| Formula | Symmetry | System | Functional | Remark | Result | measured |
|---|---|---|---|---|---|---|
| triclinic C$_{14}$H$_{30}$Cl$_2$N$_4$O$_8$ | No. 1 | at 4 GPa | PBEsol+D3(BJ) | - | theoretical bandgap 4.77 eV | - |
| tetragonal Na$_3$SeO$_4$F | No. 140 | - | DFT-LDA | - | formation energy per atom -1.71 eV atom⁻¹ | - |
| La3BiSe2 | P-3m1 | - | BEEF-vdW | - | DOS near E$_F$ (about ±0.2 eV) 0.623 states/eV per atom | - |
| Sc3GaAl4N8 | Cm | - | GW (G₀W₀@r2SCAN) | - | theoretical minimum direct energy gap 4.525 eV | - |
| trigonal RuCuCo | No. 156 | - | PET-OMat-S (machine-learned potential) | without LO-TO splitting | maximum zone-center phonon frequency (no LO-TO splitting) 272 cm⁻¹ | - |
| orthorhombic PdGeS | No. 29 | - | PET-MAD-S 1.6 (machine-learned potential) | - | formation energy per atom -0.50 eV atom⁻¹ | - |
| hexagonal Ir$_3$Fe | No. 194 | - | DFT (PBEsol) | not the ground state | DOS near E$_F$ (about ±0.2 eV) 1.230 states/eV per atom; DOS spin polarization near E$_F$ 43.11 %; largest single-site spin moment (m$_{max}$) 2.335 Bohr magnetons | - |
| monoclinic Sc$_4$CuO$_7$ | No. 12 | - | DFT (PBEsol) | - | formation energy per atom -2.98 eV atom⁻¹ | - |
| cubic ScAgLiAl | No. 216 | - | DFT (PBEsol) | - | DOS near E$_F$ (about ±0.2 eV) 0.122 states/eV per atom; Hill shear modulus 53.93 GPa; E$_{Hill}$ 132.8 GPa; elastic stiffness c11 121.8 GPa; elastic stiffness c12 62.72 GPa; elastic stiffness c44 80.66 GPa | - |
| orthorhombic TaV$_3$Ir$_2$Co$_4$ | No. 38 | - | SevenNet-0 (machine-learned potential) | doubtful: it relaxed to a cell whose proportions differ from the given one's by over 8% | mean atomic volume 13.0 A^3/atom | - |
| cubic Hf$_4$Pt$_7$Ge$_6$ | No. 229 | at 2.5 GPa | DFT (PBEsol) | - | mean atomic volume 16.2 A^3/atom | - |
| orthorhombic TaAu$_2$ | No. 71 | - | PET-OMat-S (machine-learned potential) | - | Hill shear modulus 50.17 GPa; E$_{Hill}$ 138.2 GPa; Hill-averaged Poisson ratio 0.377; aggregate compressional wave velocity V$_P$ 3.736 km/s; S-wave velocity of the polycrystalline material 1.659 km/s; Debye temperature from elastic wave velocities 214.9 K | - |
| tetragonal TiCo$_4$Ge$_3$ | No. 139 | +2.4% biaxial strain in the (001) plane | DFT (PBEsol) | - | strain perpendicular to the (001) plane -2.759 % | - |
| monoclinic CdAl$_4$Se$_7$ | No. 15 | - | DFT (r2SCAN) | - | formation energy per atom -0.92 eV atom⁻¹ | - |
| orthorhombic Mg$_4$Pd$_3$Cu | No. 63 | - | optPBE-vdW | doubtful: it includes the strain energy of another functional's geometry | ΔE relative to the I4/mmm configuration -0.012 meV/atom | - |
| monoclinic Mg$_2$CrTaN$_4$ | No. 10 | -1.5% uniaxial strain along [100] | hybrid DFT (HSE06) | - | theoretical bandgap 1.59 eV | - |
| trigonal Au$_4$In$_3$Sn$_2$Sb | No. 156 | - | DFT (PBEsol) | - | mean atomic volume 23.3 A^3/atom | - |
| rhombohedral TlAu$_2$BiCl$_6$ | No. 148 | - | hybrid DFT (HSE06) | doubtful: it relaxed to a cell whose proportions differ from the given one's by over 8% | mean atomic volume 32.7 A^3/atom | - |
| tetragonal Ag$_8$Ni | No. 139 | - | hybrid DFT (HSE06) | - | mean atomic volume 16.9 A^3/atom | - |
| tetragonal CaZrNb$_2$O$_8$ | No. 119 | - | HSE06+BSE | - | E$_B$ of the lowest-lying direct exciton 0.573 eV; R(589 nm) 12.72 %; index of refraction n for 589 nm light 2.109 | - |
| monoclinic Lu$_2$In$_2$SeS$_5$ | No. 8 | - | PET-OMat-S+D3(BJ) (machine-learned potential) | - | mean atomic volume 24.7 A^3/atom | - |
| trigonal RaAs$_2$O$_6$ | No. 162 | +2.4% uniaxial strain along [1-100] | SOGGA | doubtful | hole eff. mass (directional harmonic avg.) 2.150 m_0 | - |
| tetragonal RuAg$_7$ | No. 139 | - | DFT-LDA | - | DOS near E$_F$ (about ±0.4 eV) 0.738 states/eV per atom; largest single-site spin moment (m$_{max}$) 0.610 Bohr magnetons | - |
| cubic Li$_2$RhGa | No. 216 | +1.2% biaxial strain in the (001) plane | hybrid DFT (HSE06) | - | mean atomic volume 13.2 A^3/atom | unstrained Li2RhGa (F-43m): volume = 13.72 Å³/atom (diffraction) |